Computed values

[r²SCAN] BaIrGa2 [R-3m]: basal-plane resistivity due to electron-phonon scattering at 300 K = 26.35 μΩ-cm, phonon resistivity ρ_ph parallel to c at T = 300 K = 184.4 μΩ-cm, electron-phonon interaction constant lambda = 0.805, electron mean free path (EMFP) at 300 K = 3.613 nm
[r²SCAN] Al1 Au2 Ca1 Ga1 [I-4m2], on the lattice of CaZn2GaAl: basal-plane resistivity due to electron-phonon scattering at 300 K = 14.18 μΩ-cm, phonon resistivity ρ_ph parallel to c at T = 300 K = 22.80 μΩ-cm, electron-phonon interaction constant lambda = 0.645, electron mean free path (EMFP) at 300 K = 6.747 nm
[r²SCAN] La2CuSiAl6 [P4mm]: basal-plane resistivity due to electron-phonon scattering at 300 K = 58.38 μΩ-cm, phonon resistivity ρ_ph parallel to c at T = 300 K = 47.86 μΩ-cm, electron-phonon interaction constant lambda = 0.739, electron mean free path (EMFP) at 300 K = 3.430 nm
[r²SCAN] Ga4 Na1 [I4/mmm]: basal-plane resistivity due to electron-phonon scattering at 300 K = 9.995 μΩ-cm, phonon resistivity ρ_ph parallel to c at T = 300 K = 49.94 μΩ-cm, electron-phonon interaction constant lambda = 0.381, electron mean free path (EMFP) at 300 K = 14.19 nm
[r²SCAN] Al1 Nb1 W1 [I4mm]: basal-plane resistivity due to electron-phonon scattering at 300 K = 37.08 μΩ-cm, phonon resistivity ρ_ph parallel to c at T = 300 K = 28.49 μΩ-cm, electron-phonon interaction constant lambda = 0.358, electron mean free path (EMFP) at 300 K = 6.103 nm
[PBEsol] Pd [Fm-3m], +1.6% uniaxial strain along [111], other dimensions held: basal-plane resistivity due to electron-phonon scattering at 300 K = 8.287 μΩ-cm, phonon resistivity ρ_ph parallel to c at T = 300 K = 8.848 μΩ-cm, electron-phonon interaction constant lambda = 0.340, electron mean free path (EMFP) at 300 K = 7.335 nm [experiment: unstrained Pd (Fm-3m): resistivity 10.8 μΩ cm (293 K), resistivity 10.73 μΩ cm (polycrystal, 298 K)]
[PBEsol] PdCoO2 delafossite, at 2.5 GPa: basal-plane resistivity due to electron-phonon scattering at 300 K = 2.742 μΩ-cm, phonon resistivity ρ_ph parallel to c at T = 300 K = 483.5 μΩ-cm, electron-phonon interaction constant lambda = 0.051, electron mean free path (EMFP) at 300 K = 51.88 nm [experiment: PdCoO2 (R-3m) at ambient pressure: resistivity 1070 μΩ cm (single crystal, along c, 300 K); PdCoO2 (delafossite 3R, R-3m): resistivity 3.1 μΩ cm (in the basal plane, 295 K, four-wire transport on focused-ion-beam-patterned crystal)]
[r²SCAN] ordered Mg0.5Zn0.5Zr [P4mm]: basal-plane resistivity due to electron-phonon scattering at 300 K = 40.54 μΩ-cm, phonon resistivity ρ_ph parallel to c at T = 300 K = 104.7 μΩ-cm, electron-phonon interaction constant lambda = 0.709, electron mean free path (EMFP) at 300 K = 3.373 nm
[PBEsol] Cu3Sb (tricopper antimonide) [I4/mmm]: basal-plane resistivity due to electron-phonon scattering at 300 K = 9.512 μΩ-cm, phonon resistivity ρ_ph parallel to c at T = 300 K = 10.01 μΩ-cm, electron-phonon interaction constant lambda = 0.485, electron mean free path (EMFP) at 300 K = 8.903 nm
[PBEsol] Ir5 Ru1 [P4/mmm]: basal-plane resistivity due to electron-phonon scattering at 300 K = 5.402 μΩ-cm, phonon resistivity ρ_ph parallel to c at T = 300 K = 6.629 μΩ-cm, electron-phonon interaction constant lambda = 0.420, electron mean free path (EMFP) at 300 K = 7.942 nm
[PBEsol] Pd3 Te2 [R32]: basal-plane resistivity due to electron-phonon scattering at 300 K = 15.75 μΩ-cm, phonon resistivity ρ_ph parallel to c at T = 300 K = 16.26 μΩ-cm, electron-phonon interaction constant lambda = 0.182, electron mean free path (EMFP) at 300 K = 14.53 nm
[r²SCAN] Zr2Hf3Ir [R-3m]: basal-plane resistivity due to electron-phonon scattering at 300 K = 62.16 μΩ-cm, phonon resistivity ρ_ph parallel to c at T = 300 K = 39.47 μΩ-cm, electron-phonon interaction constant lambda = 0.543, electron mean free path (EMFP) at 300 K = 2.919 nm